Calculated properties

Zr6CO2 in P-31m by vdW-DF3-opt1 => V/N 15.9 Å³/atom
LTO La2NiO4 by PET-OMat-S (machine-learned potential) (remark: doubtful: it relaxed to a cell whose proportions differ from the given one's by over 8%) => V/N 13.9 Å³/atom; vs lab value: volume 13.46 Å³/atom (diffraction)
Ge3Si2C in I-4m2 by LDA => V/N 17.3 Å³/atom
ordered Ga0.5Al0.5As in Imm2 by r2SCAN+D3(BJ) => V/N 18.3 Å³/atom
BaCdOS in P63mc by PBEsol => V/N 23.1 Å³/atom
Co3PdNi2 in P-6m2 by PET-OMat-S (machine-learned potential) => V/N 11.7 Å³/atom
YNi2In in R-3m by MACE-MPA-0 (machine-learned potential) => V/N 18.1 Å³/atom
BaSr5N3H3 in P31m by PET-OMAD-S (machine-learned potential) => V/N 19.6 Å³/atom
ordered Zn0.125Cd0.125Hg0.75Te in Pm by r2SCAN => V/N 34.6 Å³/atom
Hf2MnIr2PtAl2 in P-4m2 by r2SCAN => V/N 15.3 Å³/atom
Ru2PtAl3 in Cmmm by PET-OMat-S (machine-learned potential) => V/N 13.8 Å³/atom
Cs2RuCl4Br2 in I4/mmm by LDA => V/N 27.3 Å³/atom
Sr2LaTaO6 in C2/m by PBEsol => V/N 15.0 Å³/atom
Mg3Y3CuZn2 in P-62m by r2SCAN => V/N 22.2 Å³/atom
RuAsSe in P21 by PBEsol => V/N 17.3 Å³/atom
Pd5Ni in P4/mmm by PET-OMat-S (machine-learned potential) => V/N 14.6 Å³/atom
Bi2InSbSTe5 in Pm by rev-vdW-DF2 => V/N 31.9 Å³/atom
AgSbS2 (silver antimony sulfide) in Pnma by r2SCAN => V/N 23.8 Å³/atom; vs lab value: AgSbS2 (C2/c): volume 23.17 Å³/atom (diffraction)
ScAgGe in P-62m by PET-MAD-S 1.6 (machine-learned potential) => V/N 18.3 Å³/atom
Mn2FePtNiPd7 in Cm by PBEsol => V/N 13.9 Å³/atom
Li2CdSiSeS2Te in P1 by PBEsol => V/N 23.0 Å³/atom
ordered In2Si0.5Ge0.5O in C2 by SevenNet-l3i5 (machine-learned potential) => V/N 23.2 Å³/atom
TiNb2Si2 in P4/mbm by PBEsol => V/N 15.3 Å³/atom
ordered BaSe0.5Te0.5 in Pmmn by SCAN => V/N 40.1 Å³/atom